First-principles data

According to r2SCAN, cubic BaSrHfZrO6 (F-43m) (biaxially strained by -1% in the (001) plane) has a density of 6.929 g/cm³, a mean nearest-neighbor separation of 2.228 Å, a distance from strontium to the closest atom in its first coordination shell of 2.910 Å, a maximum distance from Sr to its first-shell neighbors of 2.932 Å and an out-of-plane strain normal to (001) of 0.502 %.

According to PBEsol, trigonal In3SbAs2 (P3m1) has a density of 5.622 g/cm³, a mean nearest-neighbor separation of 2.665 Å, a unit-cell parameter a of 4.409 Å, a c lattice constant of 10.81 Å and a mean Sb-site bond distance (CN = 4) of 2.775 Å.

At the PBEsol level, NiAs-type rhodium monotelluride shows a density of 9.828 g/cm³, a mean nearest-neighbor separation of 2.704 Å, a unit-cell parameter a of 4.006 Å, a c lattice constant of 5.606 Å and a mean Te-site bond distance (CN = 6) of 2.704 Å. Measurements on RhTe (P63/mmc) find a = 3.99, c = 5.66 Å (NiAs type, X-ray diffraction).

According to PBEsol, caesium silver antimony chloride double perovskite (Fm-3m) has a density of 3.988 g/cm³, a mean nearest-neighbor separation of 2.859 Å, a unit-cell parameter a of 10.57 Å and a mean Sb-site bond distance (CN = 6) of 2.639 Å. In experiments on it, a = 10.664 Å (213 K, diffraction).

According to PBE, monoclinic hafnium germanate (P2_1/m) has a density of 7.430 g/cm³, a mean nearest-neighbor separation of 1.873 Å, a unit-cell parameter a of 5.861 Å, a lattice constant b of 3.695 Å, a c lattice constant of 7.003 Å and a β (conventional cell) of 111.8 °.

At the r2SCAN level, PbH2 (P41212) shows a density of 6.689 g/cm³, a mean nearest-neighbor separation of 1.940 Å, a unit-cell parameter a of 4.984 Å, a c lattice constant of 8.365 Å and a mean H-site bond distance (CN = 2) of 2.091 Å.

According to r2SCAN, WRu3 (R-3m) has a density of 14.02 g/cm³, a mean nearest-neighbor separation of 2.650 Å, a unit-cell parameter a of 8.646 Å, a c lattice constant of 2.673 Å and a mean Ru-site bond distance (CN = 8) of 2.656 Å.

According to PBEsol, monoclinic Na6ZnGa2 (C2/m) has a density of 2.443 g/cm³, a mean nearest-neighbor separation of 2.875 Å, a unit-cell parameter a of 9.123 Å, a lattice constant b of 5.293 Å, a c lattice constant of 10.13 Å and a β (conventional cell) of 107.7 °.

At the PBEsol level, orthorhombic TaTi2RuSi4 (Pmmm) shows a density of 7.166 g/cm³, a mean nearest-neighbor separation of 2.512 Å, a unit-cell parameter a of 3.677 Å, a lattice constant b of 4.405 Å, a c lattice constant of 7.011 Å and a mean Ru-site bond distance (CN = 12) of 2.705 Å.

At the PBEsol level, tetragonal Ge2HfZrO6 (P4/mmm) shows a density of 6.266 g/cm³, a mean nearest-neighbor separation of 2.206 Å, a unit-cell parameter a of 4.076 Å, a c lattice constant of 8.152 Å and a mean Ge-site bond distance (CN = 12) of 2.882 Å.

According to r2SCAN, tetragonal LiAg2Sn (P4_2/mmc) has a density of 7.729 g/cm³, a mean nearest-neighbor separation of 2.798 Å, a unit-cell parameter a of 6.678 Å and a c lattice constant of 6.579 Å.

At the PBE level, monoclinic Ga7P4Sb3 (Cm) (Cm site ordering, fraction of unlike pairs = 33%) shows a density of 4.744 g/cm³, a mean nearest-neighbor separation of 2.466 Å, a unit-cell parameter a of 13.55 Å, a lattice constant b of 4.110 Å, a c lattice constant of 12.34 Å and a β (conventional cell) of 95.58 °.

At the PBE+D3(BJ) level, SnTaS2Se2 (P3m1) shows a density of 6.709 g/cm³, a mean nearest-neighbor separation of 2.583 Å, a unit-cell parameter a of 3.500 Å, a c lattice constant of 12.18 Å and a mean Ta-site bond distance (CN = 6) of 2.563 Å.

According to PBEsol, orthorhombic ordered Hf0.5Zr0.5S2 (Pmmn) has a density of 5.552 g/cm³, a mean nearest-neighbor separation of 2.524 Å, a unit-cell parameter a of 4.347 Å, a lattice constant b of 4.347 Å, a c lattice constant of 12.60 Å and a mean S-site bond distance (CN = 2) of 2.524 Å.

According to PBEsol, trigonal TaVC (P3m1) has a density of 11.11 g/cm³, a mean nearest-neighbor separation of 2.077 Å, a unit-cell parameter a of 2.994 Å, a c lattice constant of 4.698 Å and a mean V-site bond distance (CN = 3) of 2.034 Å.

At the PBEsol level, tetragonal dimanganese arsenide (P4/nmm) (ferromagnetic (110) sheets with alternating magnetization) shows a density of 7.786 g/cm³ and a mean nearest-neighbor separation of 2.454 Å.

At the r2SCAN level, tetragonal Ag2La2Si3O10 (I4/mmm) shows a density of 6.516 g/cm³, a mean nearest-neighbor separation of 1.910 Å, a unit-cell parameter a of 3.514 Å, a c lattice constant of 30.46 Å and a mean Ag-site bond distance (CN = 5) of 2.532 Å.

At the PBEsol level, cubic zirconium nitride fluoride (F-43m) shows a density of 6.040 g/cm³, a mean nearest-neighbor separation of 2.230 Å, a unit-cell parameter a of 5.150 Å and a mean Zr-site bond distance (CN = 8) of 2.230 Å.

According to PBEsol, rhombohedral Hf2Mo3N5 (R-3m) has a density of 11.35 g/cm³, a mean nearest-neighbor separation of 2.178 Å, a unit-cell parameter a of 3.188 Å, a c lattice constant of 35.64 Å and a mean Mo-site bond distance (CN = 6) of 2.161 Å.

At the LDA level, orthorhombic BaCaRu2O6 (Imm2) shows a density of 6.812 g/cm³, a mean nearest-neighbor separation of 2.049 Å, a unit-cell parameter a of 5.506 Å, a lattice constant b of 7.655 Å, a c lattice constant of 5.500 Å and a mean Ca-site bond distance (CN = 12) of 2.742 Å.

According to PBEsol, hexagonal MgZnPF (P-6m2) has a density of 3.396 g/cm³, a mean nearest-neighbor separation of 2.268 Å, a unit-cell parameter a of 3.929 Å, a c lattice constant of 5.109 Å and a mean P-site bond distance (CN = 5) of 2.383 Å.

According to PBEsol, hexagonal Na5LiTe6 (P-62m) has a density of 4.055 g/cm³, a mean nearest-neighbor separation of 3.081 Å, a unit-cell parameter a of 8.287 Å, a c lattice constant of 6.111 Å and an average Te-site bond length (first coordination sphere) of 3.005 Å.

According to PBE+D3(BJ), trigonal Ta2Mo2S7Se (P3m1) has a density of 6.465 g/cm³, a mean nearest-neighbor separation of 2.445 Å, a unit-cell parameter a of 3.242 Å, a c lattice constant of 24.19 Å and a mean Ta-site bond distance (CN = 6) of 2.481 Å.

At the PBEsol level, In2AuSb3 (Cm) (P1 order) shows a density of 6.734 g/cm³, a mean nearest-neighbor separation of 2.720 Å, a unit-cell parameter a of 7.831 Å, a lattice constant b of 13.48 Å, a c lattice constant of 7.876 Å and a β (conventional cell) of 110.0 °.

At the PBE level, ZnTe (F-43m) (+2% biaxial strain in the (001) plane) shows a density of 5.335 g/cm³, a mean nearest-neighbor separation of 2.693 Å, a distance from zinc to the closest atom in its first coordination shell of 2.693 Å, a maximum distance from Zn to its first-shell neighbors of 2.693 Å and an out-of-plane strain normal to (001) of -2.155 %. In the lab, unstrained ZnTe (zincblende, F-43m) shows a density of 5.636 g/cm³.

According to PBEsol, tetragonal Mg2ZnP2 (I4/mmm) has a density of 2.820 g/cm³, a mean nearest-neighbor separation of 2.368 Å, a unit-cell parameter a of 3.763 Å, a c lattice constant of 14.63 Å and an average P-site bond length (first coordination sphere) of 2.191 Å.

According to PBEsol, LaAlO3 (R-3) has a density of 5.785 g/cm³, a mean nearest-neighbor separation of 1.996 Å, a unit-cell parameter a of 5.291 Å, a c lattice constant of 15.19 Å and a mean La-site bond distance (CN = 6) of 2.443 Å. Measurements on LaAlO3 (rhombohedral perovskite, R-3c) find a density of 6.51 g/cm³.

At the PBEsol level, RuCo (R-3m) (remark: not the ground state) shows a density of 11.21 g/cm³, a mean nearest-neighbor separation of 2.540 Å, a unit-cell parameter a of 2.578 Å, a c lattice constant of 12.35 Å and a mean Co-site bond distance (CN = 12) of 2.559 Å.

According to PBE+D3(BJ), trigonal TiNb2S4Se2 (P-3m1) has a density of 5.047 g/cm³, a mean nearest-neighbor separation of 2.476 Å, a unit-cell parameter a of 3.370 Å, a c lattice constant of 17.39 Å and a mean Nb-site bond distance (CN = 6) of 2.530 Å.

At the PBEsol level, trigonal PbHgSeTe (P3m1) shows a density of 7.131 g/cm³, a mean nearest-neighbor separation of 2.808 Å, a unit-cell parameter a of 4.374 Å, a c lattice constant of 8.634 Å and a mean Pb-site bond distance (CN = 4) of 3.082 Å.

At the r2SCAN level, monoclinic In2Al4N3As3 (Cm) shows a density of 4.790 g/cm³, a mean nearest-neighbor separation of 2.072 Å, a unit-cell parameter a of 12.07 Å, a lattice constant b of 3.703 Å, a c lattice constant of 10.42 Å and a β (conventional cell) of 115.9 °.

At the PBE level, cubic Cs4SnS4 (P-43m) (+0.75% strain applied along the [110] axis) shows a density of 3.568 g/cm³, a mean nearest-neighbor separation of 2.930 Å, a distance from sulfur to the closest atom in its first coordination shell of 2.438 Å, a maximum distance from S to its first-shell neighbors of 2.439 Å and an average Poisson strain of -0.236 %.